{"formula": "Al1 Ge1 Na1", "sg": "P4/nmm", "xc": "optB86b-vdW", "lattice parameter along the a axis [angstrom]": 4.161, "cell parameter along the c axis [angstrom]": 7.354, "lab value": "a = 4.164, c = 7.427 Å (diffraction)"}